Calculated properties

Compound; Space group; Method; Result; experiment
W2MoC3; No. 187; r²SCAN; "lowest Γ-point phonon frequency excluding acoustic modes (imaginary reported as negative) 150.9 1/cm; phonon-limited basal-plane resistivity at room temperature 10.60 micro-ohm cm; ρ_ph(300 K) along c 13.44 micro-ohm cm; dimensionless electron–phonon coupling λ_el-ph 0.168; mean free path of electrons at room temperature 23.29 nm"; -
ordered Ta0.75Nb0.25C; No. 123; PET-OMat-S (machine-learned potential); lowest Γ-point phonon frequency excluding acoustic modes (imaginary reported as negative) 105.8 1/cm; -
LiBaAs; P63/mmc; LDA; lowest Γ-point phonon frequency excluding acoustic modes (imaginary reported as negative) 64.05 1/cm; -
Mg2HgSeTe2; No. 119; PET-OMAD-S (machine-learned potential); lowest Γ-point phonon frequency excluding acoustic modes (imaginary reported as negative) 22.54 1/cm; -
chalcopyrite CuTlTe2; -; PET-OMAD-S (machine-learned potential); lowest Γ-point phonon frequency excluding acoustic modes (imaginary reported as negative) 38.08 1/cm; -
TaSiC2; No. 115; MACE-MPA-0 (machine-learned potential); lowest Γ-point phonon frequency excluding acoustic modes (imaginary reported as negative) 173.4 1/cm; -
ZrTi2TaN4; No. 99; MACE-MPA-0 (machine-learned potential); lowest Γ-point phonon frequency excluding acoustic modes (imaginary reported as negative) 88.55 1/cm; -
AlB2-type magnesium diboride; No. 191; r²SCAN; "lowest Γ-point phonon frequency excluding acoustic modes (imaginary reported as negative) 343.6 1/cm; phonon-limited basal-plane resistivity at room temperature 6.636 micro-ohm cm; ρ_ph(300 K) along c 6.190 micro-ohm cm; dimensionless electron–phonon coupling λ_el-ph 0.683; mean free path of electrons at room temperature 18.51 nm"; resistivity = 9.6 μΩ cm (polycrystal, 300 K), resistivity = 10 μΩ cm (AlB2 type, 300 K, clean sample), electron–phonon coupling constant = 0.89 (polycrystal, 87.7% dense, by McMillan's formula, McMillan formula with Tc = 39 K)